Mo3Ru3AgAl [Pmm2]; PET-MAD-S 1.6 (machine-learned potential); volume: 15.0 Å³/atom
MoTiSe₄ [Cmmm]; OFR2; volume: 21.6 Å³/atom
InGaPSb [P-4m2]; r²SCAN; volume: 27.2 Å³/atom
Cs4TaNb3N8 [P-4]; SevenNet-l3i5 (machine-learned potential); volume: 22.0 Å³/atom
Ba₂SrGaO [P4/mmm]; DFT-LDA; volume: 28.1 Å³/atom
Mn₂Ir₄InAl [P4/mmm]; PET-OMat-S (machine-learned potential); volume: 14.7 Å³/atom
VScO₃ [P6₃/mmc]; r²SCAN; volume: 11.7 Å³/atom
half-Heusler ScNiSb [F-43m]; PET-OMat-S (machine-learned potential); volume: 18.9 Å³/atom
Ti8AsP3Sb4 [I4/mmm]; MACE-MPA-0 (machine-learned potential); volume: 18.8 Å³/atom
Mn₄FePtNi₄ [P4mm], (001) biaxial strain, ε = +1.6%; HSE; volume: 13.4 Å³/atom
manganese aluminum (MnAl) [Pm-3m], uniaxial strain ε = +1.5% along [111]; r²SCAN (remark: doubtful); volume: 14.0 Å³/atom
W₃Se₃S₂Te [Cm]; GFN1-xTB (tight binding) (remark: doubtful: it relaxed to a cell whose proportions differ from the given one's by over 8%); volume: 18.0 Å³/atom
Na₂Se₅ [C2/m]; GGA-PBEsol; volume: 24.1 Å³/atom
Gd2NiAl4Si2 [I4/mmm]; MACE-MPA-0 (machine-learned potential); volume: 18.4 Å³/atom
CdZn₄SeTe₄ [Imm2]; Stillinger-Weber (force field); volume: 28.2 Å³/atom
Pb₄Si₇C [Pm]; PET-OMAD-S (machine-learned potential); volume: 22.6 Å³/atom
LaZnGe [P6₃/mmc]; r²SCAN; volume: 23.1 Å³/atom
AlGa [R-3m], (0001) biaxial strain, ε = -0.5%; AM05 (remark: doubtful: the k-mesh, or the interpolation on it, may be too coarse); volume: 16.5 Å³/atom
Pt₅Cu₂Al₇ [Cmmm], (001) biaxial strain, ε = -0.8%; PET-OMat-S (machine-learned potential); volume: 14.3 Å³/atom
Pb4CdSe5 [Immm]; PET-OMat-S (machine-learned potential); volume: 28.8 Å³/atom
MgLa₂CrO₆ [R-3], (0001) biaxial strain, ε = +1.6%; GGA-PBEsol; volume: 11.8 Å³/atom
Mn₄Fe₂GaGe [Pmmm]; PET-OMat-S (machine-learned potential) (remark: doubtful: it relaxed to a cell whose proportions differ from the given one's by over 8%); volume: 12.1 Å³/atom
Ge₇C [P-43m], (111) biaxial strain, ε = -0.8%; GFN1-xTB (tight binding); volume: 21.1 Å³/atom
Ti₃Ni₃GeSi₂ [Imm2]; GGA-PBEsol; volume: 14.2 Å³/atom
Mg₃Al₂O₆ [R3m]; GGA-PBEsol; volume: 10.5 Å³/atom
Pt3AuPd2Cu6 [I4mm], +1.5% biaxial strain in the (100) plane; EAM (force field); volume: 13.3 Å³/atom
V₅Se₄ [I4/m], pressurized to 8 GPa; PET-OMat-S (machine-learned potential); volume: 15.0 Å³/atom
bismuth tetroxide (BiO₂) [P4₂/mnm]; PET-OMat-S (machine-learned potential); volume: 16.0 Å³/atom; vs expt.: BiO2 (P21/m): volume = 23.80 Å³/atom (298 K, diffraction)
Zr4Au4AlGa3 [P-43m], +1% uniaxial strain along [001]; PET-OMat-S (machine-learned potential); volume: 21.0 Å³/atom
TaNb₃As₂P₂ [Cm], (001) biaxial strain, ε = +0.75%; GGA-PBEsol; volume: 16.4 Å³/atom
TiNb₂ [Cmcm], (100) biaxial strain, ε = -2%; GGA-PBEsol; volume: 16.8 Å³/atom
C5H5FBrN [P21/m]; r²SCAN+D3(BJ); volume: 12.1 Å³/atom